First-principles data

HSE06 predicts that alpha-SnS (under uniaxial strain of -1.5% in the [010] direction) has a mean atomic volume of 25.3 Å³ per atom. Experiment gives unstrained SnS (Pnma) a volume of 24.31 Å³/atom (diffraction).
PBEsol gives rhombohedral K4CdAs2 (#166) (under 2 GPa pressure) a m_h* (harmonic average over directions) of 1.926 mₑ.
r2SCAN predicts that tetragonal ScAsSe (#139) has a Hill-averaged shear modulus G_H of 51.44 GPa, a Hill-averaged Young's modulus of 129.5 GPa, a c11 of 169.7 GPa, a c12 of 76.93 GPa, a c13 of 42.20 GPa and a c33 of 151.6 GPa.
HSE06 gives rhombohedral TlSbF6 (#166) a computed smallest valence-to-conduction band gap at the same k-point of 5.872 eV.
DD-r2SCANH gives Mg2Zn3O5 (I-4m2) (-2% biaxial strain in the (001) plane) a computed smallest valence-to-conduction band gap at the same k-point of 4.089 eV. In the lab, Zn0.6Mg0.4O (alloy, wurtzite, P63mc) shows an optical gap of 4.35 eV (film, 298 K, approximate, excitonic absorption edge, barrier layers, optical transmittance).
r2SCAN predicts that trigonal Cd5HgS4Te2 (#156) has a heat of formation of -0.60 eV/atom.
PBEsol+SOC gives tetragonal Sr2FeO2F2 (#139) (under uniaxial strain of -3.6% in the [110] direction) a near-Fermi-level density of states (DOS, window half-width ≈ 0.2 eV) of 0.313 states/eV per atom, a largest atomic spin magnetic moment of 2.904 μ_B and a largest absolute orbital contribution to an atom's magnetic moment of 0.039 μ_B.
PBEsol predicts that hexagonal Fe3MgSn2 (#191) has a minimum optical phonon frequency ω_min at the Γ point (imaginary modes negative) of 51.81 cm^-1.
r2SCAN+D3(BJ) predicts that CsSiSe3 (P-1) (remark: doubtful: it includes the strain energy of another functional's geometry) has a heat of formation of -0.85 eV/atom.
r2SCAN gives BaMoO4 (P21/m) a transverse sound velocity v_t of the polycrystalline aggregate of 1.754 km s⁻¹ and a Debye temperature (elastic) of 226.9 K. Measurements on BaMoO4 (I41/a) find a Debye temperature of 295 K (calorimetric, relaxation calorimetry at very low temperatures).
LDA predicts that tetragonal NaAgC2 (#123) has a heat of formation of 0.62 eV/atom.
PBEsol predicts that hexagonal Ru5Ni (#187) has a bulk modulus of 320 GPa.
LDA gives monoclinic V3S3SeTe2 (#8) (using the Mo3S3SeTe2 cell parameters) a magnetic moment of 0.00 μ_B/atom.
r2SCAN gives monoclinic Ga2AlB3N2Sb4 (#8) a bulk modulus of 83 GPa.
SevenNet-l3i5 (machine-learned potential) gives tetragonal Ca2Y6Ga3Si (#107) (remark: doubtful: it relaxed to a cell whose proportions differ from the given one's by over 8%) a mean atomic volume of 27.0 Å³ per atom.
PET-OMAD-S (machine-learned potential) predicts that orthorhombic PdSb2 (#58) has a mean atomic volume of 23.4 Å³ per atom. When PdSb2 (Pa-3) is measured, the volume is 22.51 Å³/atom (diffraction).
PBEsol gives cubic ZrVRu2 (#225) a mean atomic volume of 15.0 Å³ per atom.
SOGGA predicts that Cu2AlGaCl8 (C2) has an effective mass of electrons of 0.54 mₑ.
PET-OMat-S (machine-learned potential) predicts that monoclinic InAl2PAs2 (#8) has a heat of formation of -0.42 eV/atom.
optB88-vdW predicts that orthorhombic W3Nb (#40) has a computed band gap of 0.00 eV.
r2SCAN+D3(BJ) predicts that orthorhombic CO2 (#62) (under 2 GPa pressure) (remark: without LO-TO splitting) has a highest Γ-point phonon frequency of 2428 cm^-1. When CO2 (alpha-CO2 (cubic), Pa-3) is measured, the highest zone-centre phonon is 2344 cm⁻¹ (film, 65 K, infrared transmission spectroscopy).
r2SCAN gives monoclinic Hf4Al2Si3Ge (#8) a density of 9.117 g/cm3, an average nearest-neighbor distance of 2.566 Å, a cell parameter a of 6.833 Å, a b of 7.764 Å, a unit-cell parameter c of 6.833 Å and a ∠(a, c) of the conventional cell of 111.7 °.
HSE12s predicts that hexagonal AgNi2Cu3 (#191) has a c44 of 45.72 GPa, a Hill-averaged Poisson ratio of 0.305, a polycrystalline longitudinal elastic wave velocity v_l of 4.606 km s⁻¹, a transverse sound velocity v_t of the polycrystalline aggregate of 2.438 km s⁻¹ and a Debye temperature (elastic) of 342.1 K.
PBEsol gives orthorhombic Zr4Mo4Al3Ga (#38) (-2.4% (001) biaxial strain) a computed band gap of 0.00 eV.